Simulation summary

Calculations on LuBa2Cu3O6 [P4/mmm] with DFT-r2SCAN yield a lattice constant a of 3.823 Å, a lattice constant c of 11.93 Å, a density of 7.013 g/cm³, a mean distance to the nearest neighbour of 2.065 Å, a shortest distance from Ba to its first shell of neighbours of 2.756 Å and a longest distance from Ba to its first shell of neighbours of 2.941 Å. In the lab, it shows a = 3.84, c = 11.841 Å (diffraction).
Calculations on β-titanium with DFT-PBEsol yield a lattice constant a of 3.213 Å, a density of 4.794 g/cm³ and a mean distance to the nearest neighbour of 2.782 Å. As measured, Ti (Im-3m) has a = 3.32 Å (β, bcc, above 880 C) and a density of 4.32 g/cm³ (β, high-temperature phase, measurement temperature unclear).
With DFT-PBE, we obtain for Nb₃V₃SnGe [No. 25] (-1.6% uniaxial strain parallel to [010]) a lattice constant a of 5.108 Å, a lattice constant b of 5.053 Å, a lattice constant c of 5.030 Å, a density of 7.966 g/cm³, a mean distance to the nearest neighbour of 2.525 Å and a shortest distance from Sn to its first shell of neighbours of 2.821 Å.
With DFT-PBEsol, we obtain for Ni₃Au₄ [No. 8] (treated as non-magnetic) a lattice constant a of 9.318 Å, a lattice constant b of 2.790 Å, a lattice constant c of 7.632 Å, a density of 16.14 g/cm³ and a mean distance to the nearest neighbour of 2.552 Å.
Calculations on NaAgClI [No. 123] with DFT-PBEsol yield a lattice constant a of 4.089 Å, a lattice constant c of 6.151 Å, a density of 4.735 g/cm³ and a mean distance to the nearest neighbour of 2.891 Å.
Calculations on CdGeO₂ [No. 99] (1 GPa) with r2SCAN+rVV10 yield a lattice constant a of 3.679 Å, a lattice constant c of 3.979 Å, a density of 6.694 g/cm³ and a mean distance to the nearest neighbour of 2.066 Å.
With DFT-r2SCAN, we obtain for Ta₂Al₃C₄ [No. 194] (-1% uniaxial strain parallel to [1-100]) a lattice constant a of 3.260 Å, a lattice constant c of 21.55 Å, a density of 8.167 g/cm³, a mean distance to the nearest neighbour of 2.042 Å, a shortest distance from Ta to its first shell of neighbours of 2.197 Å and a longest distance from Ta to its first shell of neighbours of 2.450 Å.
With DFT-PBEsol, we obtain for SnGeSi2O8 [Pm] a lattice constant a of 4.361 Å, a lattice constant b of 2.867 Å, a lattice constant c of 8.891 Å, a density of 5.609 g/cm³, a mean distance to the nearest neighbour of 1.834 Å and a β of the conventional cell of 90.09 °.
Calculations on lead zirconate titanate 50/50 (Pb₂ZrTiO₆) [No. 44] with DFT-PBE yield a lattice constant a of 5.805 Å, a lattice constant b of 8.104 Å, a lattice constant c of 5.911 Å, a density of 7.758 g/cm³, a mean distance to the nearest neighbour of 2.044 Å and a shortest distance from Zr to its first shell of neighbours of 2.007 Å.
With DFT-PBE, we obtain for cubic potassium hexabromoselenate(IV) [No. 225] a lattice constant a of 10.69 Å, a density of 3.462 g/cm³ and a mean distance to the nearest neighbour of 2.862 Å. In the lab, it shows a = 10.38 Å (K2PtCl6 type (J1_1)).
Calculations on ScAlN₂ [No. 123] with DFT-r2SCAN yield a lattice constant a of 3.049 Å, a lattice constant c of 4.324 Å, a density of 4.128 g/cm³ and a mean distance to the nearest neighbour of 2.156 Å.
With DFT-PBEsol, we obtain for CsPbBr₂I [No. 123] (+1.6% uniaxial strain parallel to [110]) a lattice constant a of 5.896 Å, a lattice constant c of 6.280 Å, a density of 4.769 g/cm³, a mean distance to the nearest neighbour of 3.220 Å, a shortest distance from I to its first shell of neighbours of 3.140 Å and a longest distance from I to its first shell of neighbours of 3.140 Å.
With DFT-PBE, we obtain for MgDy₂Mn₂ [No. 127] a lattice constant a of 7.590 Å and a lattice constant c of 3.864 Å.
With DFT-PBEsol, we obtain for ZrTa [Cmmm] a lattice constant a of 3.369 Å, a lattice constant b of 4.728 Å, a lattice constant c of 4.880 Å, a density of 11.63 g/cm³ and a mean distance to the nearest neighbour of 2.903 Å.
With DFT-PBEsol, we obtain for Co2ZrSnH6 [Amm2] (-0.8% biaxial strain in the (001) plane) a lattice constant a of 4.458 Å, a lattice constant b of 3.364 Å, a lattice constant c of 11.17 Å, a density of 6.619 g/cm³, a mean distance to the nearest neighbour of 1.714 Å and a shortest distance from H to its first shell of neighbours of 1.548 Å.
Calculations on AgHgAsS3 [Cc] (-1.6% biaxial strain in the (010) plane) with DFT-r2SCAN yield a lattice constant a of 6.590 Å, a lattice constant b of 11.49 Å, a lattice constant c of 7.719 Å, a density of 5.965 g/cm³, a mean distance to the nearest neighbour of 2.341 Å and a shortest distance from S to its first shell of neighbours of 2.261 Å. In the lab, AgHgAsS3 (Cc) shows a = 6.643, c = 7.732 Å (X-ray diffraction, on the paper's own axes). In the lab, unstrained AgHgAsS3 (laffittite, Cc) shows a density of 6.11 g/cm³.
Calculations on Al₄Hf₃C₆ [No. 166] (under biaxial strain of -0.75% in the (0001) plane) with DFT-PBEsol yield a lattice constant a of 3.277 Å, a lattice constant c of 48.81 Å, a density of 7.853 g/cm³, a mean distance to the nearest neighbour of 2.099 Å, a shortest distance from Al to its first shell of neighbours of 1.921 Å and a longest distance from Al to its first shell of neighbours of 2.193 Å.
Calculations on SnMgO₂ [No. 99] with PBE+D3(BJ) yield a lattice constant a of 3.868 Å, a lattice constant c of 4.596 Å, a density of 4.226 g/cm³, a mean distance to the nearest neighbour of 2.058 Å, a shortest distance from Sn to its first shell of neighbours of 2.218 Å and a longest distance from Sn to its first shell of neighbours of 2.218 Å.
With DFT-PBE, we obtain for Pt2SiGe [Pmc21] (-0.5% biaxial strain in the (001) plane) a lattice constant a of 3.671 Å, a lattice constant b of 6.072 Å, a lattice constant c of 5.772 Å, a density of 12.67 g/cm³, a mean distance to the nearest neighbour of 2.449 Å and a shortest distance from Pt to its first shell of neighbours of 2.407 Å.
Calculations on Si₂O₃H₂ [No. 148] (-1.2% uniaxial strain parallel to [0001]) with r2SCAN+D3(BJ) yield a lattice constant a of 8.896 Å, a lattice constant c of 14.59 Å, a density of 2.116 g/cm³, a mean distance to the nearest neighbour of 1.526 Å, a shortest distance from Si to its first shell of neighbours of 1.451 Å and a longest distance from Si to its first shell of neighbours of 1.624 Å. As measured, unstrained Si2O3H2 (R-3) has a density of 1.88 g/cm³ (293 K). As measured, unstrained Si2O3H2 (R-3) has a = 9.131, c = 15.357 Å (diffraction).
With DFT-PBE, we obtain for GeSiCSn [No. 8] (+1.5% uniaxial strain parallel to [001]) a lattice constant a of 13.54 Å, a lattice constant b of 3.146 Å, a lattice constant c of 7.346 Å, a density of 5.056 g/cm³, a mean distance to the nearest neighbour of 2.108 Å and a shortest distance from Si to its first shell of neighbours of 1.811 Å.
Calculations on FeNiB2 [P21/m] (-0.8% uniaxial strain along [001]) with DFT-PBEsol yield a lattice constant a of 3.933 Å, a lattice constant b of 3.028 Å, a lattice constant c of 5.158 Å, a density of 7.365 g/cm³, a mean distance to the nearest neighbour of 1.944 Å and a shortest distance from Fe to its first shell of neighbours of 2.066 Å.
With DFT-PBE, we obtain for CdZn₂O₃ [No. 156] (under biaxial strain of -2% in the (0001) plane) a lattice constant a of 3.305 Å, a lattice constant c of 17.00 Å, a density of 6.012 g/cm³, a mean distance to the nearest neighbour of 2.012 Å, a shortest distance from Cd to its first shell of neighbours of 2.166 Å and a longest distance from Cd to its first shell of neighbours of 2.213 Å.
Calculations on rutile-type iridium(IV) oxide with DFT-r2SCAN yield a lattice constant a of 4.487 Å, a lattice constant c of 3.162 Å, a density of 11.70 g/cm³, a mean distance to the nearest neighbour of 1.958 Å and a shortest distance from Ir to another atom of 1.958 Å. Experimentally, it has a = 4.49, c = 3.14 Å (rutile) and a density of 11.7 g/cm³.
Calculations on Nb₅MoC₃B₃ [No. 156] (7.5 GPa) with DFT-r2SCAN yield a lattice constant a of 3.234 Å, a lattice constant c of 14.92 Å, a density of 7.724 g/cm³ and a mean distance to the nearest neighbour of 2.191 Å.
With PBE+D3(BJ), we obtain for Mo₂S₃Te [No. 156] (+4.5% uniaxial strain parallel to [0001]) a lattice constant a of 3.227 Å, a lattice constant c of 25.99 Å, a density of 5.889 g/cm³, a mean distance to the nearest neighbour of 2.461 Å, a shortest distance from Mo to its first shell of neighbours of 2.398 Å and a longest distance from Mo to its first shell of neighbours of 2.708 Å.
Calculations on Na3F2Cl [Immm] (Imm2 order) with DFT-PBEsol yield a lattice constant a of 3.475 Å, a lattice constant b of 5.166 Å, a lattice constant c of 10.55 Å, a density of 2.498 g/cm³ and a mean distance to the nearest neighbour of 2.354 Å.
Calculations on CoNiAl₂ [No. 123] (4.5 GPa) with DFT-PBEsol yield a lattice constant a of 2.801 Å, a lattice constant c of 5.727 Å, a density of 6.342 g/cm³, a mean distance to the nearest neighbour of 2.438 Å, a shortest distance from Ni to its first shell of neighbours of 2.456 Å and a longest distance from Ni to its first shell of neighbours of 2.456 Å.
With DFT-PBEsol, we obtain for Ag₂Cu₃NiSn₂ [No. 38] (under biaxial strain of +2% in the (001) plane) a lattice constant a of 4.457 Å, a lattice constant b of 5.621 Å, a lattice constant c of 9.788 Å, a density of 9.515 g/cm³, a mean distance to the nearest neighbour of 2.677 Å and a shortest distance from Ni to its first shell of neighbours of 2.674 Å.
Calculations on Co₂NiSn₂S₂ [No. 12] (+2% uniaxial strain parallel to [001]) with DFT-PBEsol yield a lattice constant a of 9.175 Å, a lattice constant b of 5.294 Å, a lattice constant c of 5.441 Å, a density of 7.400 g/cm³, a mean distance to the nearest neighbour of 2.292 Å and a shortest distance from S to its first shell of neighbours of 2.150 Å.
Calculations on NbWO₅ [No. 107] (4.5 GPa) with DFT-PBEsol yield a lattice constant a of 5.227 Å, a lattice constant c of 9.086 Å, a density of 4.773 g/cm³, a mean distance to the nearest neighbour of 1.857 Å, a shortest distance from Nb to its first shell of neighbours of 1.874 Å and a longest distance from Nb to its first shell of neighbours of 1.921 Å.
Calculations on Na₆VO₅ [No. 63] with PBE+U yield a lattice constant a of 10.38 Å, a lattice constant b of 5.634 Å and a lattice constant c of 10.64 Å.